First-principles data

* NOCl (P2_1/c), at 6 GPa: DFT (LDA) volume 13.3 Å³/atom
* LiCa2AsO (P4/mmm): r2SCAN+D3(BJ) volume 17.6 Å³/atom
* RbYS2 (P6_3/mmc): PET-OMat-S (machine-learned potential) volume 27.6 Å³/atom; vs experiment: RbYS2 (R-3m): volume 26.95 Å³/atom (302 K, diffraction)
* Ti4As5 (I4/m): DFT-PBEsol volume 17.8 Å³/atom
* AgF2 (P21/c), +0.5% biaxial strain in the (001) plane: PET-OMat-S (machine-learned potential) volume 16.0 Å³/atom; vs experiment: unstrained AgF2 (Pbca): volume 13.59 Å³/atom (diffraction)
* CaCuTeF (P4/nmm), -1.5% biaxial strain in the (001) plane: DFT (LDA) volume 17.6 Å³/atom
* TaNb4Mo (Cmmm): DFT-r2SCAN volume 17.5 Å³/atom
* Sr4As2ClBr (P2/m), +1% biaxial strain in the (100) plane: DFT-PBEsol volume 31.4 Å³/atom
* Pb4SnSSe4 (R3m): DFT (LDA) volume 27.2 Å³/atom
* gamma′-GaSe, at 3 GPa: HSE06+D3 volume 22.9 Å³/atom; vs experiment: GaSe (P63/mmc) at ambient pressure: volume 24.13 Å³/atom (diffraction)
* Sn2S3 (C2/m): DFT (LDA) volume 21.6 Å³/atom; vs experiment: Sn2S3 (Pnma): volume 23.28 Å³/atom (diffraction)
* HfTiSi (Ima2): r2SCAN+SOC volume 17.0 Å³/atom